First-principles data

[DFT-LDA] TiPb2S6 [P-3m1], +1.5% biaxial strain in the (0001) plane, other dimensions held: calculated bandgap energy = 0.0 eV
[DFT-LDA] CaMnTe2 [C2/m, #12]: magnetic moment = 0.0 μB per atom
[AM05] Mg2SSe [P-4m2, #115]: B0 = 52 GPa
[r²SCAN] CsCl-type HfRu: DOS near EF (about ±0.2 eV) = 0.179 states/eV per atom, avg. Fermi velocity vF = 6.818 10⁵ m/s
[SevenNet-l3i5+D3(BJ) (machine-learned potential)] Bi2Sb2Se3Te3 [R3m, #160], uniaxially strained by -1% along [1-100]: elastic strain energy = 0.339 meV atom⁻¹, uniaxial normal stress (compression negative) = -0.363 GPa
[r²SCAN] LiPd2Sn [Fm-3m, #225] (remark: without LO-TO splitting): highest phonon wavenumber at q = 0 (without LO–TO splitting) = 339 cm-1
[GGA-PBE] TiSiO4 [I41md, #109], under biaxial strain of -0.75% in the (100) plane: hole effective mass (harmonic mean over directions) = 1.662 mₑ, elastic strain energy = 2.106 meV atom⁻¹, mean in-plane stress (negative in compression) = -4.721 GPa
[GGA-PBEsol] FePtPdNi [Pmmm, #47]: average volume per atom = 13 A^3/atom
[DFT-LDA] GaAlSe3 [R32, #155] (remark: doubtful: the gap is so narrow that the bands may be crossed or inverted): calculated smallest valence-to-conduction band gap at the same k-point = 0.204 eV
[GGA-PBEsol] In2GaAl2Sb5 [Cm, #8], biaxially strained by -4.5% in the (001) plane, cell otherwise fixed: conduction-band effective mass = 0.15 mₑ
[PET-OMat-S (machine-learned potential)] MnBr2, isolated sheet (remark: without LO-TO splitting): highest phonon wavenumber at q = 0 (without LO–TO splitting) = 216 cm-1
[PBE0@PBE] Si3N4 [Fd-3m], on the lattice of Ge3N4: calculated smallest valence-to-conduction band gap at the same k-point = 4.578 eV [experiment: unstrained Si3N4 (cubic spinel, Fd-3m): band gap 4.8 eV (powder, soft X-ray absorption and emission spectroscopy)]
[GGA-PBEsol] Sr2ZrSnO6 [P4/m, #83], under biaxial strain of +2% in the (001) plane: lattice parameter along the a axis = 5.815 angstrom, c-axis length = 4.100 angstrom, crystal density = 5.764 g/cc, average distance from each atom to its closest neighbor = 2.183 angstrom, distance from tin to the closest atom in its first coordination shell = 2.050 angstrom, longest Sn bond length in the first coordination shell = 2.080 angstrom
[PBE+D3(BJ)-ATM] AlN [F-43m, #216] (remark: without LO-TO splitting): highest phonon wavenumber at q = 0 (without LO–TO splitting) = 653 cm-1 [experiment: AlN (F-43m): highest zone-centre phonon 646 cm⁻¹ (film, infrared spectroscopic ellipsometry)]
[PET-MAD-S 1.6 (machine-learned potential)] MgZn2S2Se [Imm2, #44]: ΔEf = -1.2 eV per atom
[GGA-PBEsol] C2Si3 [C2/m]: DOS near EF (about ±0.2 eV) = 0.176 states/eV per atom
[HSE06@PBE] Ba2HfZrO6 [P4/mmm, #123], uniaxially strained by +0.75% along [001]: calculated bandgap energy = 5.2 eV
[PET-OMat-S (machine-learned potential)] ZrPtGe [F-43m, #216]: average volume per atom = 20 A^3/atom [experiment: ZrPtGe (Pnma): volume 16.91 Å³/atom (295 K, diffraction)]
[HSE06@PBE] zincblende ZnTe, under biaxial strain of -1% in the (001) plane: calculated bandgap energy = 1.9 eV [experiment: unstrained ZnTe (F-43m): band gap 2.26 eV (bulk)]
[revTPSS] Ta3W2Ru5 [P4/mmm, #123]: DOS near EF (about ±0.2 eV) = 1.016 states/eV per atom
[PBE0@PBE] BaAlGeH [P3m1, #156], uniaxially strained by -1.5% along [0001]: calculated bandgap energy = 1.6 eV
[GFN1-xTB (tight binding)] PtS2 [P-3m1, #164], +3% strain along [1-100], no Poisson relaxation (remark: without LO-TO splitting): highest phonon wavenumber at q = 0 (without LO–TO splitting) = 316 cm-1 [experiment: PtS2 (P-3m1): highest zone-centre phonon 343 cm⁻¹ (film, Raman)]
[vdW-DF-C09] Cu3Co [P4/mmm]: calculated bandgap energy = 0.0 eV
[revPBE] ScGaAl2P4 [P4/mmm]: DOS near EF (about ±0.2 eV) = 0.278 states/eV per atom